Ga3Al3P5As (P3m1), neutral P vacancy (site 3 of 5), 36-atom cell by PBEsol → average outward displacement of the defect's nearest neighbors -0.218 angstrom, displacement d_max of the most displaced host atom 0.324 angstrom
H4NF(10-10) surface (P63mc), 3.8-Å-thick slab by r2SCAN → electron affinity (EA) 0.51 eV
TaPO5 (P4/nmm) by PW91 (remark: doubtful: differences from other cells or methods may come from unequal k-meshes, smearings or other settings) → CBM effective mass 1.17 m0
VNb2TaO8 (vanadium niobium tantalum oxide) (Cmm2), neutral Vac_O center (site 4 of 4), periodic cell with 24 atoms by r2SCAN → average outward displacement of the defect's nearest neighbors 0.062 angstrom, displacement d_max of the most displaced host atom 0.192 angstrom
intermetallic Pd2Ni3(100) surface (C2/m), 3.7-Å-thick slab by PBE → magnetic moment per atom 0.64 μB per atom
HfSSe (P3m1), Te_Se center (site 1 of 3), 1 of 12 replaced by LDA → theoretical ε(lowest unoccupied) − ε(highest occupied) 0.000 eV
intermetallic Fe2Co3Ni3 (Pmmm), Pt_Co center (next to 2 Co, 4 Fe and 6 Ni), with 16.7% platinum by r2SCAN (remark: doubtful: the average over energy may be far from the value at the Fermi level itself, and can even change the other way) → density of states N(E) averaged over approximately EF ± 0.4 eV 0.624 states/eV per atom
Si6CGe5 (P3m1), neutral C_i center, periodic cell with 36 atoms by PBE → density of states N(E) averaged over approximately EF ± 0.4 eV 0.124 states/eV per atom
CuGaAl (F-43m) by PET-OMat-S (machine-learned potential) (remark: without LO-TO splitting) → highest Γ-point phonon frequency 249 cm⁻¹
CdMg3N2I2 (Cmm2) by PET-OMat-S (machine-learned potential) → average volume per atom 23.0 Å³ per atom
La5Sb3 (lanthanum antimonide) (P63/mcm), Zr_La center (8-fold site), 1 of 20 replaced by r2SCAN+SOC → density of states N(E) averaged over approximately EF ± 0.4 eV 0.904 states/eV per atom
h-Al2Ti(100) surface, 3.9-Å-thick slab by PBE → mean nearest-neighbour (NN) spacing 2.779 angstrom, geometric slab thickness excluding atomic radii 2.167 angstrom, minimum interatomic distance 2.743 angstrom
BiSb3Te6 (Pm), 2D sheet, N = 2 layers by HSEsol → theoretical minimum direct energy gap 0.657 eV; vs experiment: bulk BiSb3Te6 (alloy, R-3m): band gap = 0.17 eV (FTIR absorption edge)
intermetallic Ru3IrNi2Al6 (P4mm), neutral V_Al center (next to 6 Al, 2 Ir, 2 Ni and 4 Ru), 24-atom supercell, elemental reference states by PBEsol → energy of formation 3.87 eV
In2PSb (P3m1) by PBE → average volume per atom 31.3 Å³ per atom
GeSi3C3Sn (P3m1), neutral V_C center (site 2 of 3), periodic cell with 32 atoms by PBEsol → average outward displacement of the defect's nearest neighbors -0.269 angstrom, displacement d_max of the most displaced host atom 1.312 angstrom